At the r²SCAN+D3(BJ) level, ordered Hf0.8Zr0.2Se2 (P-3m1, no. 164) shows a lattice parameter a of 3.752 Å and a unit-cell parameter c of 30.96 Å.
At the DFT (PBEsol) level, MnP-type palladium monogermanide (Pnma, no. 62) shows a lattice parameter a of 5.775 Å, a b-axis lattice constant of 3.521 Å, a unit-cell parameter c of 6.231 Å, a crystallographic density Dx of 9.387 g cm⁻³, an average distance from each atom to its closest neighbor of 2.489 Å and a shortest nearest-neighbor distance of 2.489 Å. Experimentally, it has a = 5.8, b = 3.5 Å (powder, X-ray diffraction, on the paper's own axes).
According to DFT (PBEsol), Ga2Al5As5Sb2 (Cm, no. 8) has a lattice parameter a of 7.104 Å, a b-axis lattice constant of 4.101 Å and a unit-cell parameter c of 23.56 Å.
At the DFT (PBE) level, Zr4CdAlC2 (P-6m2, no. 187) (biaxially strained by -0.75% in the (0001) plane) shows a lattice parameter a of 3.296 Å and a unit-cell parameter c of 15.07 Å.
According to rev-vdW-DF2, lead bromide (PbBr2) (P63mc, no. 186) has a lattice parameter a of 4.421 Å and a unit-cell parameter c of 12.54 Å.
At the DFT (PBE) level, In substituting for Hg in HgAl2S4 (I41/amd) (1 in 4) shows a lattice parameter a of 7.397 Å, a unit-cell parameter c of 10.38 Å, a doped-site bond distance d_avg, averaged over the 4 nearest neighbours of 2.561 Å and a volumetric strain based on volume per atom of 1.067 %.
At the DFT (PBEsol) level, a Sn atom occupying a Si lattice site (SnSi) in Zr4Co7Si6 (Im-3m, no. 229) (with 16.7% tin) shows a lattice parameter a of 7.754 Å, a doped-site bond distance d_avg, averaged over the 10 nearest neighbours of 2.743 Å and a volumetric strain based on volume per atom of 3.857 %.
At the r2SCAN meta-GGA level, Lu substituting for Th in ThPt2 (Fd-3m) (1 in 8) shows a lattice parameter a of 7.773 Å, a doped-site bond distance d_avg, averaged over the 16 nearest neighbours of 3.237 Å and a volumetric strain based on volume per atom of -1.055 %.
At the DFT (PBEsol) level, HfTiO4 (P2/c) shows a lattice parameter a of 5.459 Å, a b-axis lattice constant of 5.469 Å, a unit-cell parameter c of 5.728 Å, a crystallographic density Dx of 6.398 g cm⁻³, an average distance from each atom to its closest neighbor of 1.945 Å and a lattice parameter β (conventional cell) of 118.2 deg. Experiment gives HfTiO4 (Pbcn) a density of 7.21 g/cm³.
According to DFT (PBEsol), ordered Cd0.25Zn0.75Te (P3m1, no. 156) has a lattice parameter a of 4.348 Å and a unit-cell parameter c of 14.39 Å.
At the DFT (PBEsol) level, InAlSe3 (R3c, no. 161) shows a lattice parameter a of 6.648 Å, a unit-cell parameter c of 17.77 Å, a crystallographic density Dx of 5.547 g cm⁻³, an average distance from each atom to its closest neighbor of 2.561 Å and a mean interatomic distance between indium and its 6 nearest neighbouring atoms of 2.739 Å.
At the DFT (PBE) level, Al substituting for Ni (10-fold site) in PtNi3Ge2Si2 (Amm2) (1 in 12) shows a lattice parameter a of 3.450 Å, a b-axis lattice constant of 6.505 Å, a unit-cell parameter c of 9.771 Å, a doped-site bond distance d_avg, averaged over the 10 nearest neighbours of 2.691 Å and a volumetric strain based on volume per atom of 2.458 %.